* PtCo2Rh3Al6 [Cmmm, no. 65]: PET-OMat-S (machine-learned potential) G_VRH 56.38 GPa, isotropic Young's modulus in the Voigt–Reuss–Hill (VRH) scheme 153.2 GPa, largest normal-mode wavenumber at the simulation cell's Brillouin-zone center 374.0 1/cm, mixing energy relative to PtCo5Al6 and PtRh5Al6 in the Cmmm structure 9.516 meV atom⁻¹, ν_VRH 0.359, longitudinal wave velocity of the polycrystalline aggregate 5.564 km/s
* RuPtNi2Al4 [P4/mmm, no. 123], point defect Ag_{Pt}, 1/4 substitution: r2SCAN meta-GGA average DOS within approximately ±0.4 eV of the Fermi level 0.380 states/eV per atom
* SnCl2 [C2/m, no. 12], point defect Sn_{i} (q = 0), 27-atom simulation cell: HSE06 hybrid DFT calculated widest gap in the density of states around E_F 1.862 eV, calculated HOMO-LUMO energy gap ΔE_HL 1.862 eV [measured: undoped SnCl2 (Pnma): band gap = 3.9 eV (300 K, diffuse reflectance)]
* Hf2Ti2MoIr3 [F222, no. 22]: SG4 (remark: doubtful: it includes the strain energy of another functional's geometry) mixing energy relative to Ti4MoIr3 and Hf4MoIr3 in the I4/mmm structure 34.79 meV atom⁻¹
* PtS2 [P63mc, no. 186], freestanding sheet, 1L: DFT-LDA IP 6.53 eV
* DyFeSi [P4/nmm]: PBEsol+U (remark: doubtful: the run may have ended in a false, metastable or unconverged electronic or spin state) atomic volume 17.8 A^3/atom
* CuGe3As4 [Pmn21, no. 31], point defect Ga_{As} (site 1 of 3), 1/16 substitution: PET-MAD-S 1.6 (machine-learned potential) substitution energy E_sub -0.32 eV
* Nb4AlC2As [P-6m2, no. 187], point defect V_{Nb} (q = 0) (site 1 of 2), 32-site supercell, all Δμ = 0 relative to the elemental phases: r2SCAN meta-GGA defect formation energy 3.13 eV
* IrCo4 [I4/m], (101) surface, 8.9 Å film: r2SCAN meta-GGA net spin moment 1.76 μB/atom
* Na2MnGeO4 [Pc, no. 7]: DFT-LDA calculated widest gap in the density of states around E_F 0.628 eV, calculated HOMO-LUMO energy gap ΔE_HL 0.628 eV
* Cs8AgAuBr6 [Immm, no. 71]: HSE06 hybrid DFT average nearest-neighbor distance around Ag (CN = 6) 3.775 angstrom
* SnI2O6F2 [P21, no. 4], freestanding sheet, 1L: TM electron affinity (EA) 3.50 eV
* V8GaC4 [P-1, no. 2], point defect v_{C} (q = 0) (site 2 of 2), 26-site supercell, all Δμ = 0 relative to the elemental phases: GGA-PBEsol defect formation energy 2.51 eV
* SrCa2Zn3 [P4/mmm, no. 123]: GGA-PBEsol (remark: without LO-TO splitting) highest optical phonon frequency at Γ 172 1/cm
* BaNiSe2O8 [R-3, no. 148]: GGA-PBEsol largest atomic spin magnetic moment 1.582 μB
* NbSiSb [P4/nmm], (101) surface, 13.3 Å film: HISS (remark: doubtful: it includes the strain energy of another functional's geometry) specific surface energy 1.91 J/m²
* HgGeS, (11-20)-cut slab, about 9 Å thick, with tin in place of the outermost germanium: r2SCAN meta-GGA IP 4.69 eV
* CrZn4 [I4/m, no. 87], (110) face, t_film = 12.6 Å: HSE06 hybrid DFT calculated energy band gap 0.00 eV
* Ca8RhAg2 [C2/m, no. 12], (100) face, t_film = 8.7 Å: GGA-PBEsol average DOS within approximately ±0.2 eV of the Fermi level 0.730 states/eV per atom
* Zr3N [R-3c, no. 167], (10-10) face, t_film = 8.1 Å: r2SCAN meta-GGA average DOS within approximately ±0.2 eV of the Fermi level 0.785 states/eV per atom
* ordered Ta0.8Nb0.2 [I4/m, no. 87], (001) face, t_film = 11.5 Å: rMS-RPBEl work function 3.53 eV
* B2AsP [P-4m2, no. 115]: LAK strong optical absorption onset E_onset at 10 μm⁻¹ 3.784 eV, power reflection coefficient at 589 nm 25.86 %, refractive index n (λ = 589 nm) 3.069, extinction coefficient κ (λ = 589 nm) 0.010, refractive index n (λ = 193 nm) 4.149, extinction coefficient κ (λ = 193 nm) 3.997
* Ge2As2Te5 [P-3m1, no. 164], point defect Lu_{Te} (next to 3 As), doped with 5% lutetium: optB86b-vdW calculated HOMO-LUMO energy gap ΔE_HL 0.000 eV
* Cd4ZrSc3Bi4 [I-42m, no. 121]: MACE-MPA-0 (machine-learned potential) G_VRH 19.84 GPa, isotropic Young's modulus in the Voigt–Reuss–Hill (VRH) scheme 51.66 GPa, largest normal-mode wavenumber at the simulation cell's Brillouin-zone center 179.1 1/cm, mixing energy relative to CdScBi and CdZrBi in the P4/nmm structure 3.794 meV atom⁻¹, ν_VRH 0.302, longitudinal wave velocity of the polycrystalline aggregate 2.952 km/s